Simulation summary

PBE predicts that ZrTi₃VN₅ (space group No. 107) has an E_form of -1.51 eV/atom.

PBEsol predicts that TaMo₃S₅Se₃ (space group No. 156) (remark: doubtful: it includes the strain energy of another functional's geometry) has an E_form of -0.90 eV/atom.

PBEsol predicts that the (100) surface of MgNi2P (space group Pnma) (16.0 Å film) has a density of states N(E) averaged over approximately E_F ± 0.2 eV of 0.397 states/eV per atom.

PBEsol predicts that a neutral In vacancy (site 2 of 2) in In2Al3As5 (space group Cm) (30-atom cell, from the pure elements) (remark: doubtful) has an E_form of 2.93 eV.

PBE+D3(BJ) gives a Sb substitutional on Se (site 1 of 3) in In₃GaTeSe₃ (space group No. 156) (1 of 12 replaced) (remark: doubtful) a substitution energy of 1.32 eV.

LDA gives a 2D sheet of gamma-GaSe (space group No. 160) (layer count 2) an ionization energy of 5.46 eV. In experiments on GaSe (P-6m2), the ionisation energy is 5.4 eV (ultraviolet photoemission in ultrahigh vacuum).

HSE06@PBE gives In₂O₃ (space group No. 15) a calculated energy gap of 2.55 eV. In the lab, In2O3 (Ia-3) shows a band gap of 2.8 eV (indirect).

PBEsol predicts that TaNbN (space group No. 156) has an a-axis lattice constant of 3.097 Å and a c of 4.812 Å.